formula, symmetry, case, functional, remark, result, experimental value
Ta2NbRu, P4/mmm, -, DFT-r2SCAN, -, lattice constant a 4.557 Å; lattice constant c 3.205 Å; density 13.87 g/cm³; mean distance to the nearest neighbour 2.786 Å; mean distance from Ta to its 8 nearest neighbours 2.786 Å, -
barium strontium fluoride (BaSrF2), "R-3m, No. 166", -, DFT-PBEsol, -, energy of formation -2.88 eV/atom, -
titanium tungsten oxide (Ti6WO12), "R-3, No. 148", -, DFT-PBEsol, -, lowest optical phonon at the zone centre (negative if imaginary) 107.0 cm⁻¹, -
Cr5Cu intermetallic, "Cmmm, No. 65", -, rev-vdW-DF2, -, density of states within about 0.2 eV of the Fermi level 0.963 states/eV per atom, -
Sn4MgSe2Te3, "R3m, No. 160", -, DFT-r2SCAN, -, lowest optical phonon at the zone centre (negative if imaginary) 30.92 cm⁻¹, -
KRbLaYTe2S2, "P2/m, No. 10", -, DFT-HSE06, -, volume 34.0 Å³/atom, -
indium scandium aluminum nitride (InScAl3N5), "R3m, No. 160", under uniaxial strain of +2.4% in the [0001] direction, DFT-PBEsol, -, lowest optical phonon at the zone centre (negative if imaginary) 69.87 cm⁻¹; mean electronic relative permittivity 5.876; long-wavelength refractive index (mean over directions) 2.424, -
CrRu2Pb, R-3m, -, DFT-r2SCAN, -, density of states within about 0.4 eV of the Fermi level 0.412 states/eV per atom; highest zone-centre vibration of the computed cell 228.1 cm⁻¹; largest spin moment on one atom 2.797 μB, -
CuCo2Al3 intermetallic, "P4/mmm, No. 123", -, DFT-HSE06, -, elastic constant C33 205.2 GPa; elastic constant C44 138.4 GPa; Poisson's ratio (Hill average) 0.234; longitudinal speed of sound in a polycrystal 7.060 km/s; transverse speed of sound in a polycrystal 4.163 km/s; elastic Debye temperature 603.5 K, -
potassium sodium zirconium chloride (KNaZrCl6), "I-4, No. 82", -, MS-PBEl, doubtful: it relaxed to a cell whose proportions differ from the given one's by over 8%, hole mass (harmonic mean over directions) 3.853 m_e, -
beta-Sn, -, -1% biaxial strain parallel to (110), DFT-r2SCAN, -, phonon-limited resistivity at 300 K 10.0 μΩ cm, "unstrained Sn (I41/amd): resistivity 11.5 μΩ cm (polycrystal, 273 K, handbook value)"
Ca2TeCl2, P-3m1, on the lattice of Sr2TeCl2, WC, -, computed band gap 2.76 eV, -
MgFeGa intermetallic, "I4mm, No. 107", -, DFT-r2SCAN, not the ground state; doubtful, lowest optical phonon at the zone centre (negative if imaginary) 149.2 cm⁻¹, -
Pt4AgTiCu4 intermetallic, "Pmmm, No. 47", -, CHGNet 0.3.0 (machine-learned potential), -, volume 14.5 Å³/atom, -
zirconium molybdenum oxide (ZrMo2O8), "Pmn2_1, No. 31", under uniaxial strain of +2% in the [001] direction, DFT-r2SCAN, -, "energy relative to the unstrained cell 1.865 meV/atom; uniaxial stress, positive in tension 1.598 GPa", -
In2BN2P, "Imm2, No. 44", -, DFT-HSE06, -, computed smallest direct gap 0.786 eV, -